## AgGaGeTe4 in I-4
HSE06+D3 results
average volume per atom: 29.2 A^3/atom

## CaCdC₂O₆ in P6̄, no. 174
DFT-HSE06 results
net magnetization: 0.00 Bohr magnetons per atom

## Li2BaTiO4 in I-42m
DFT-r2SCAN results
density: 4.11 g cm⁻³
energy relative to the most stable decomposition products: 25 meV/atom
E_coh: 5.52 eV/atom

## Ir₃LaSi₂ in Imma, no. 74, spin-restricted
DFT-r2SCAN results
B_0: 207 GPa

## U₂CoO₆ in C2/c, no. 15
r2SCAN+U results
remark: the magnetic order is undecided
largest local moment: 2.56 Bohr magnetons
μ_0M_s: 0.51 T
energy of the lowest non-ferromagnetic order relative to the ferromagnetic state: 1 meV per magnetic atom

## Fe₃Rb₃Cl₁₃ in P2, no. 3
r2SCAN+rVV10 results
average volume per atom: 29.5 A^3/atom

## rutile NiF₂ in P4₂/mnm, no. 136
r2SCAN+U results
formation energy per atom: -2.31 eV/atom
experiment: formation enthalpy = -157.2 kcal/mol, or -2.272 eV/atom (298 K)

## Ga₃PtIr₂La₃ in P6̄2m, no. 189
DFT-r2SCAN results
B_0: 105 GPa

## KPaOF4 in P-1
DFT-r2SCAN results
computed minimum direct band gap: 3.78 eV

## layered perovskite RuSr₂O₄
DFT-r2SCAN results
average volume per atom: 13.7 A^3/atom
experiment: volume = 13.56 Å³/atom (diffraction)

## SnRbICl₂ in Pnma, no. 62
DFT-HSE06 results
computed energy band gap: 1.50 eV

## Pd₂PrSi₂ in I4/mmm, no. 139
DFT-PBE results
density: 7.51 g cm⁻³
energy relative to the most stable decomposition products: -80 meV/atom
total density of states (TDOS) at E_F: 0.46 per eV per atom

## ZnAg₄Pr in P6₃mc, no. 186
DFT-r2SCAN results
formation energy per atom: -0.22 eV/atom

## CoBiO₃ in Pbcm, no. 57
DFT-HSE06 results
E_g (HSE06): 2.69 eV
experiment: CoBiO3 (tetragonal perovskite, P4mm): band gap = 1.7 eV (powder, soft X-ray emission and absorption)

## CrKO₂ in P6₃mc, no. 186
DFT-PBE results
formation energy per atom: -1.74 eV/atom

## NaLi3Cl4 in Pm-3m
DD-r2SCANH results
energy by which the lowest direct gap exceeds the band gap with the DD-r2SCANH functional: 0.00 eV

## CrLiN₂ in I4̄2d, no. 122
DFT-HSE06 results
computed energy band gap: 0.14 eV

## Cs2KAgF6 in Fm-3m
r2SCAN+rVV10 results
net magnetization: 0.00 Bohr magnetons per atom

## Ti6ZnSn in P-6m2
DFT-r2SCAN results
formation energy per atom: -0.21 eV/atom

## MnCs₂S₄ in Iba2, no. 45
DFT-r2SCAN results
net magnetization: 0.00 Bohr magnetons per atom

## ordered BaTe₀.₅Se₁.₅ in C2, no. 5
r2SCAN+rVV10 results
formation energy per atom: -1.57 eV/atom

## TlP₆I in C2, no. 5
r2SCAN+rVV10 results
net magnetization: 0.00 Bohr magnetons per atom

## MgMn2Zn in F-43m
DFT-r2SCAN results
largest local moment: 3.89 Bohr magnetons
μ_0M_s: 0.01 T
absolute DOS spin polarization at E_F: 21 %
energy of the lowest non-ferromagnetic order relative to the ferromagnetic state: -298 meV per magnetic atom

## CuSnF6 in P-1
optB86b-vdW results
average volume per atom: 13.1 A^3/atom
experiment: volume = 13.44 Å³/atom (diffraction)